According to r2SCAN+rVV10, the (001) face of VOCl (No. 59) has a surface energy of 0.12 J/m2.
According to r2SCAN+rVV10, without spin-orbit coupling, at 300 K, RbNd2CuS4 (No. 63) has a density-of-states mass of the electrons of 0.83 mₑ and a density-of-states mass of the holes of 1.79 mₑ.
At the HSE06 with spin-orbit coupling where it matters, at 300 K level, Ba3ZnO4 (R-3c) shows a density-of-states mass of the electrons in HSE06 of 1.63 mₑ.
According to r²SCAN, Mg3Al2N4 (No. 15) has a shear modulus of 89 GPa and a Young's modulus of 221 GPa.
According to RPBE, Sc6GeS5 (C2/m) (compare: mixture) has a volume in RPBE of 18.91 Å³ per atom and a formation energy in RPBE of -1.620 eV per atom.
At the r²SCAN level, Sc5Pd4Si6 (No. 71) shows a bulk modulus of 132 GPa.
At the r²SCAN level, ordered Ta0.5Nb0.5C (No. 166) shows a formation energy of -0.67 eV/atom.
According to GGA-PBEsol, the (010) face of ZrGe2 (No. 63) has a work function of 4.26 eV.
According to r2SCAN+rVV10, NaPb4Se5 (No. 71) has a formation energy of -0.72 eV/atom.
At the r²SCAN level, Lu2ZnS4 (Pnma) shows a volume of 22.7 Å³/atom.
According to r2SCAN+rVV10, Ga2Te5 (No. 87) has an energy of the cheapest swap of two unlike atoms of 2.62 eV.
At the r2SCAN+D4 level, IrTe2 (P-3m1) shows a volume of 24.4 Å³/atom. Experiment gives IrTe2 (C2) a volume of 23.77 Å³/atom (100 K, diffraction).
According to RPBE, the (110) face of B2 NiAl (slab: large) has an adsorption energy of C by RPBE of 2.54 eV, an adsorption energy of O by RPBE of -0.38 eV and an adsorption energy of C less that of O by RPBE of 2.92 eV.
At the OFR2 level, MnPd (No. 123) shows a volume of 14.1 Å³/atom. In experiments on it, the volume is 14.84 Å³/atom (diffraction).
According to the study of adsorption in HSE06 (starting from r2SCAN+rVV10's structures), the (11-20) surface of α-GeTe (R3m) has an adsorption energy of O by HSE06 of 1.35 eV.
According to r²SCAN, Ta18PtGe11 (No. 5) has a bulk modulus of 211 GPa.